Simulation summary

1. Cs2CuGaI6 (Fm-3m): PBE ρ 4.968 g/cm^3, ⟨d_NN⟩ 3.116 angstrom, unit-cell parameter a 11.58 angstrom, average distance from the Ga site to its 6 nearest neighbors 2.924 angstrom
2. monoclinic Nb4AlN5 (C2/m, No. 12), -3% biaxial strain in the (100) plane: AM05 D(E) averaged from about 0.2 eV below to about 0.2 eV above E_F 0.328 states/eV per atom
3. monoclinic ordered InTe0.5Se0.25S0.25 (Pm, No. 6): LDA harmonic average of the effective mass of holes over crystal directions 0.963 mₑ
4. Ba2BiTaO6 (Amm2): PBE (remark: doubtful: it includes the strain energy of another functional's geometry) heat of formation -2.4 eV atom⁻¹
5. rhombohedral InAuSb2 (R3m, No. 160): PET-OMat-S (machine-learned potential) Voigt–Reuss–Hill shear modulus 6.72 GPa, aggregate Young's modulus Y (VRH) 19.17 GPa, C11 60.52 GPa, C12 37.70 GPa, C13 35.97 GPa, C33 52.12 GPa
6. monoclinic Co10In3Ga2Si (Pm, No. 6): PBE mean atomic volume 13 Å³ per atom
7. rhombohedral ordered Al0.5InGa0.5O3 (R3, No. 146): SevenNet-l3i5 (machine-learned potential) Voigt–Reuss–Hill shear modulus 77.76 GPa, aggregate Young's modulus Y (VRH) 201.1 GPa, C11 317.3 GPa, C12 143.7 GPa, C13 86.19 GPa, C33 228.5 GPa
8. B2NP (R3m), Pm order with 50% unlike pairs: PET-OMat-S (machine-learned potential) mean atomic volume 9 Å³ per atom
9. trigonal ordered Ga0.5Al0.5N (P3m1, No. 156), on the lattice of InAlN2: PBE Voigt–Reuss–Hill shear modulus 93.46 GPa, aggregate Young's modulus Y (VRH) 202.3 GPa, C11 224.2 GPa, C12 25.59 GPa, C13 6.52 GPa
10. trigonal ordered In0.75Ga0.25Se0.75S0.25 (P3m1, No. 156), +0.8% biaxial strain in the (0001) plane: PET-OMAD-S+D3(BJ) (machine-learned potential) min. optical phonon freq. at Γ (imag. as negative) 20.62 cm-1
11. orthorhombic ordered Hf0.5Zr0.25Ti0.25O2 (Pmm2, No. 25), -2% biaxial strain in the (001) plane: PBEsol CBM effective mass 1.27 mₑ
12. orthorhombic TiNiSi4 (Amm2, No. 38), at 2 GPa: PBE D(E) averaged from about 0.2 eV below to about 0.2 eV above E_F 0.557 states/eV per atom
13. cinnabar-type HgSe: HSEsol calculated band gap 1.0 eV; vs experiment: HgSe (F-43m): band gap = 0.0 eV (zero-gap material)
14. Y4GaAlAs6 (P3m1): r2SCAN CBM effective mass 0.12 mₑ
15. Nb5VN3 (Cm), -0.75% biaxial strain in the (001) plane: RPBE D(E) averaged from about 0.2 eV below to about 0.2 eV above E_F 0.442 states/eV per atom
16. trigonal SrMg2Bi2 (P-3m1, No. 164), on the lattice of CaMg2Bi2: PBEsol CBM effective mass 0.27 mₑ
17. CaCr2O4 spinel, spins ferromagnetic: PBEsol net magnetic moment μ 0.9 Bohr magnetons per atom
18. MnCoPt3Pd3 (P-4m2), -3.6% uniaxial strain along [001], other dimensions held: PBE ⟨d_NN⟩ 2.700 angstrom, minimum first-shell distance around Mn 2.729 angstrom, maximum distance from Mn to its first-shell neighbors 2.755 angstrom
19. ScSbSeTe2, sheet, +0.5% uniaxial strain along a shortest lattice vector: RPBE calculated E_g (direct) 1.041 eV
20. orthorhombic In2BP2As (Imm2, No. 44): PBE heat of formation -0.1 eV atom⁻¹
21. orthorhombic BiTaSe4 (Cmmm, No. 65): PBEsol D(E) averaged from about 0.2 eV below to about 0.2 eV above E_F 0.228 states/eV per atom
22. orthorhombic ordered W0.5Mo0.5 (Cmmm, No. 65): r2SCAN mean atomic volume 16 Å³ per atom
23. trigonal Pb2SnSe3 (P-3m1, No. 164), at 4 GPa: PBE mean atomic volume 27 Å³ per atom
24. rhombohedral ordered Ge0.5Si3Sn0.5C3 (R3m, No. 160), +2% uniaxial strain along [11-20], other dimensions held: PBE D(E) averaged from about 0.4 eV below to about 0.4 eV above E_F 0.120 states/eV per atom, strain energy E_s 4.341 meV atom⁻¹, uniaxial stress (tension positive) 5.689 GPa
25. AlIn4GaTe3Se3, sheet, +1.5% biaxial strain in its plane: HSE06@PBE calculated E_g (direct) 1.971 eV
26. TiMo2SnS8 (C2/m), +1.5% uniaxial strain along [100]: GFN1-xTB (tight binding) (remark: doubtful: it relaxed to a cell whose proportions differ from the given one's by over 8%) mean atomic volume 20 Å³ per atom
27. half-Heusler HfPtGe (F-43m): PBE calculated band gap 1.1 eV
28. orthorhombic Sr3Fe2O5 (Immm, No. 71), -1% biaxial strain in the (001) plane: LDA D(E) averaged from about 0.2 eV below to about 0.2 eV above E_F 0.470 states/eV per atom, spin polarisation in the vicinity of the Fermi level -67.44 %, maximum spin magnetic moment on a single atom 2.276 μB; vs experiment: unstrained Sr3Fe2O5 (Immm): ordered moment = 2.76 μB (for Fe, 1.4 K, neutron powder diffraction)
29. rock-salt AlN, -1% biaxial strain in the (001) plane: PBEsol mean atomic volume 8 Å³ per atom; vs experiment: unstrained AlN (P63mc): volume = 10.43 Å³/atom (diffraction)
30. Pb5S2Se3 (R-3m): r2SCAN calculated band gap 0.7 eV
31. diamond-cubic Ge (Fd-3m): MACE-MPA-0 (machine-learned potential) Voigt–Reuss–Hill shear modulus 42.40 GPa, aggregate Young's modulus Y (VRH) 106.7 GPa, C11 112.2 GPa, C12 54.01 GPa, C44 54.56 GPa, Poisson's ratio (Hill) 0.258; vs experiment: shear modulus = 54.5 GPa (isotropic aggregate from single-crystal elastic data), Young's modulus = 130 GPa, C11 = 129.2 GPa (diamond, single crystal), C12 = 48.3 GPa (diamond, 300 K), C44 = 66.66 GPa (single crystal, 298 K), Poisson's ratio = 0.26 (diamond, 300 K)
32. hexagonal Cu3Ge (P-6m2, No. 187), +1.5% biaxial strain in the (0001) plane: PBE (remark: doubtful) strain energy E_s 3.172 meV atom⁻¹